DFT results

- tetragonal Sn3CuO4 (P4mm, no. 99), under biaxial strain of +3% in the (001) plane: rev-vdW-DF2 lattice strain Δd/d0 of the (001) planes -3.446 %
- monoclinic W3VRb2O12 (Cm, no. 8): PBE+U net magnetization 0.06 Bohr magnetons per atom
- rhombohedral Sn2CdZnO6 (R3, no. 146): DFT (PBE) hole effective mass mh* harmonically averaged over directions 2.627 mₑ
- trigonal Mg3CdS2Se2 (P3m1, no. 156): PET-OMAD-S (machine-learned potential) E_form -1.14 eV atom⁻¹
- 21R-SiC (R3m): r²SCAN+rVV10 calculated Eg^dir 3.354 eV; vs lab value: SiC (3C, F-43m): smallest direct gap = 6.0 eV (298 K)
- tungsten(IV) sulfide, ultrathin sheet: WC ionisation energy 5.72 eV
- cubic FeMn2Sb (F-43m, no. 216): DFT (PBEsol) (remark: doubtful) cell volume per atom 12.8 Å3/atom
- ZnSnN2 (P21/c): DFT-LDA lowest zone-center optical phonon frequency (negative if imaginary) 75.51 1/cm
- orthorhombic MnTiFe4O8 (Imm2, no. 44): PBE+U cell volume per atom 11.5 Å3/atom
- rhombohedral MoSTe (R3m, no. 160), under biaxial strain of -2.4% in the (0001) plane: GW (G0W0@PBE) calculated Eg 0.93 eV
- antifluorite dimagnesium plumbide: HSE06+D3(BJ) calculated Eg^dir 0.705 eV
- trigonal Mo2Se3Te (P3m1, no. 156): rev-vdW-DF2 calculated Eg^dir 1.051 eV; vs lab value: Mo2Se3Te (alloy, P63/mmc): optical gap = 1.42 eV (1 layer, photoluminescence peak)